Calculated properties

Formula, Space group, Case, Theory, Remark, Result, measured
calcium platinum nickel nitride Ca2PtNiN, No. 123, "substitutional Pd on the Pt site, 1 in every 6 substituted", r²SCAN, -, lattice constant a 4.971 Å; lattice parameter c 3.506 Å; average bond length at the dopant site (8 nearest neighbors) 3.063 Å; ΔV/V (per-atom volumes) 0.198 %, -
wolframite-type ScNbO4, P2/c, "(110) surface, 11.0 Å film", HSE, -, ionization potential (IP) 7.47 eV, -
Cs2InCrI5Cl, No. 107, -, GGA-PBEsol, not the ground state, ΔE_f -1.12 eV/atom, -
Hf2Zr2Al3 intermetallic, No. 65, "neutral Hf vacancy, 28-atom host supercell", r2SCAN+SOC, -, DOS near E_F (about ±0.4 eV) 0.653 states/eV per atom, -
strontium molybdenum oxide Sr2MoO5, No. 12, -, HSE, -, theoretical maximum gap around the Fermi energy 3.813 eV; theoretical energy gap between occupied and unoccupied states 3.813 eV, -
Ti2VPd9 intermetallic, No. 123, "neutral Pd vacancy (site 1 of 4), 48-atom host supercell", r²SCAN, -, average outward breathing displacement of the defect's nearest neighbours -0.038 Å; greatest distance moved by any host atom 0.052 Å, -
Mg2Sc3Ni2 intermetallic, No. 65, "(110) face, film 7.2 angstroms in thickness", PET-OMat-S (machine-learned potential), -, surface formation energy 1.19 J m-2, -
Rh3Ga2Al2 intermetallic, No. 166, "(0001) face, film 20.2 angstroms in thickness", GAM, -, electron work function 4.45 eV, -
yttrium indium gallium nitride YIn6GaN8, No. 111, "neutral Li at an interstitial site, 32-atom host supercell", HSE, -, theoretical maximum gap around the Fermi energy 1.183 eV; theoretical energy gap between occupied and unoccupied states 0.000 eV, -
delafossite CuInO2, No. 166, -, optPBE-vdW, -, mean atomic volume 14.4 Å³ per atom, volume = 13.60 Å³/atom (diffraction)
Ba3NiO4, R-3c, "Na substituting for Ba, 1 in 12", vdW-DF2, -, total spin magnetic moment of the cell 9 μ_B; largest local magnetic moment (spin contribution) 1.410 μ_B, -
orthorhombic ZnSiN2, -, "substitutional Mo on the Si site, 1 in every 8 substituted", HSE, -, theoretical maximum gap around the Fermi energy 2.217 eV; theoretical energy gap between occupied and unoccupied states 2.217 eV; total spin magnetic moment of the cell 2 μ_B; largest local magnetic moment (spin contribution) 1.135 μ_B, -
palladium platinum germanide Pd2PtGe2, No. 36, "(100) face, film 7.6 angstroms in thickness", GGA-PBEsol, -, electron work function 4.73 eV, -
lanthanum copper phosphide La2Cu2P3, No. 2, "neutral La vacancy (10-fold site), 28-atom host supercell", HSE, -, DOS near E_F (about ±0.4 eV) 0.340 states/eV per atom, -
Na4LiI5, Immm, "(001) surface, 11.2 Å film", HSE, -, theoretical minimum direct band gap 4.111 eV, -
Zr3Au2In intermetallic, No. 123, "substitutional Ti on the Zr site (next to 4 Au, 4 In and 4 Zr), 1 in every 12 substituted", r²SCAN, -, substitutional energy 0.44 eV, -
cadmium zinc telluride CdZn3Te4, No. 160, "(11-20) face, film 4.4 angstroms in thickness", PET-OMat-S (machine-learned potential), -, surface formation energy 0.16 J m-2, -
TaTcIrAl, F-43m, "(110) surface, 10.9 Å film", GGA-PBEsol, -, DOS near E_F (about ±0.2 eV) 0.498 states/eV per atom, -
YH2Cl, No. 191, "(11-20) face, film 3.8 angstroms in thickness", HSE, -, E_vac − E_CBM 2.81 eV, -
Cs2TcF6, P-3m1, -, GGA-PBEsol, -, DOS near E_F (about ±0.4 eV) 0.932 states/eV per atom, -
α-UO3, P-3m1, "(10-10) surface, 19.5 Å film", GGA-PBEsol, -, surface formation energy 0.68 J m-2, -
BaPdGeSi2, I4mm, "neutral Pd-on-Si antisite, 45-atom cell, from the pure elements", HSE, doubtful: it includes the strain energy of another functional's geometry, E_f -0.31 eV, -
TaWGe2Si2, No. 123, "(110) face, film 6.9 angstroms in thickness", HSE, -, DOS near E_F (about ±0.2 eV) 0.573 states/eV per atom, -
Hf2S3Te, -, "neutral S vacancy (site 1 of 3) in a sheet, 36-atom cell, from the pure elements", BEEF-vdW, doubtful: it includes the strain energy of another functional's geometry, E_f 3.73 eV, -